Calculated properties

KMg4Sb3 in R-3m ((0001) biaxial strain, ε = +2%) was studied in LAK, where its theoretical direct band gap equals 1.130 eV.

As measured, unstrained LaAlO3 (R-3c) has a band gap of 5.6 eV (single crystal, optical measurement). Within r2SCAN0, rhombohedral LaAlO3 (shear strain of +1.5% between the [1-100] and [11-20] directions) is found to have a theoretical direct band gap of 6.282 eV.

CuAu-ordered Ga0.5Al0.5N (shear strain of +1.12% between the [100] and [001] directions) was studied in PBEsol+D3(BJ), where its theoretical direct band gap equals 2.972 eV.

KNaO in P4/nmm was studied in GW (G0W0 from HSE06), where its theoretical direct band gap equals 4.924 eV.

Within GGA-PBEsol, RbKCd2P2 in P-3m1 is found to have a theoretical direct band gap of 0.296 eV.

Within HSE, ordered Na0.5Li0.5S in P-6m2 is found to have a theoretical direct band gap of 2.704 eV.

When unstrained SiC (3C, F-43m) is measured, the smallest direct gap is 6.0 eV (298 K). Within HSE, SiC in P42/mnm ((001) biaxial strain, ε = -0.8%) is found to have a theoretical direct band gap of 3.700 eV.

Cs4Na2Li2TeSe3 in Fmm2 (P = 4.5 GPa) was studied in GLLB-SC, where its theoretical direct band gap equals 4.625 eV.

Within SCAN, CsSnSb in R3m (lattice parameters set to RbSnSb values) is found to have a theoretical direct band gap of 0.364 eV.

AlBP2 in P3m1 (P = 5 GPa) was studied in HSE, where its theoretical direct band gap equals 2.280 eV.

Within r2SCAN+D3(BJ), Sr2CN2F2 in P-3m1 is found to have a theoretical direct band gap of 4.156 eV.

MgCdZnO3 in P3m1 (P = 10 GPa) was studied in MN15-L, where its theoretical direct band gap equals 0.949 eV.

InB3N4 in P-43m ((111) biaxial strain, ε = -1%) was studied in TASK, where its theoretical direct band gap equals 4.405 eV.

NaIrTe2 in P63/mmc was studied in HSE, where its theoretical direct band gap equals 1.291 eV.

K4H2ClBr in P2/m (P = 2 GPa) was studied in HSE, where its theoretical direct band gap equals 5.065 eV.

Measurements on Ga0.25Al0.75N (alloy, wurtzite, P63mc) find a band gap of 5.25 eV (film, 300 K, deep-UV photoluminescence). Within HSE, ordered Ga0.25Al0.75N in C2/m ((001) biaxial strain, ε = -1%) is found to have a theoretical direct band gap of 5.206 eV.

K2CaCdSb2 in P-4m2 was studied in r²SCAN, where its theoretical direct band gap equals 1.120 eV.

In the lab, unstrained Si3N4 (γ, spinel, Fd-3m) shows a band gap of 5.05 eV. Within GGA-PBEsol, cubic Si3N4 (shear strain of +5.4% between the [001] and [110] directions) is found to have a theoretical direct band gap of 2.574 eV.

BaZnO2 in P3121 (uniaxial ε_[1-100] = -3%, ε_⊥ = 0) was studied in HSE, where its theoretical direct band gap equals 4.045 eV, its strain energy equals 6.932 meV per atom and its applied uniaxial stress (σ > 0 for tension) equals -4.493 GPa.

Within DD-r2SCANH, B4P2AsSb in Pmm2 (P = 15 GPa) is found to have a theoretical direct band gap of 1.375 eV.

CuGePS in R3m was studied in HISS, where its theoretical direct band gap equals 1.180 eV, its arithmetic mean of the Voigt and Reuss shear moduli equals 51.14 GPa, its polycrystalline Young's modulus (Hill) equals 129.1 GPa, its elastic modulus C11 equals 164.8 GPa, its elastic modulus C12 equals 55.81 GPa and its elastic modulus C13 equals 47.15 GPa.

Ti2N2S in I4/mmm (lattice parameters set to Hf2N2S values) was studied in AM05 (remark: doubtful: the gap is so narrow that the bands may be crossed or inverted), where its theoretical direct band gap equals 0.059 eV.

Within r2SCANh, LaPbO2Br in I4mm is found to have a theoretical direct band gap of 4.278 eV.

When unstrained MgTiO3 (R-3) is measured, the band gap is 3.7 eV (298 K). Within LDA, LiNbO3-type MgTiO3 ((10-10) biaxial strain, ε = -1%) is found to have a theoretical direct band gap of 3.565 eV.

Experimentally, MgZn2O3 (alloy, P63mc) has a band gap of 3.99 eV (film, optical transmission). Within HSE12s, MgZn2O3 in I-4m2 (-1.5% biaxial strain in the (110) plane) is found to have a theoretical direct band gap of 3.570 eV.

Within HSE, YInTe2 in R-3m is found to have a theoretical direct band gap of 1.377 eV.

Within r²SCAN, ordered Hg0.25Mg0.75Te in Amm2 (uniaxially strained by +1% along [001]) is found to have a theoretical direct band gap of 1.281 eV.

LiYPdSi in F-43m was studied in r²SCAN, where its theoretical direct band gap equals 1.031 eV.

KAlSe2 in I-42d was studied in HSE, where its theoretical direct band gap equals 3.702 eV.

KBrCl2 in R-3m (+4.5% shear strain between [1-100] and [0001]) was studied in HSE, where its theoretical direct band gap equals 4.002 eV, its strain energy equals 0.132 meV per atom and its shear stress σ_s equals 0.024 GPa.

Within r2SCAN+D3(BJ), KNaBa2Br6 in R3 is found to have a theoretical direct band gap of 5.180 eV.

BeZn3TeS3 in R3m was studied in GW (G0W0 from r2SCAN), where its theoretical direct band gap equals 2.794 eV.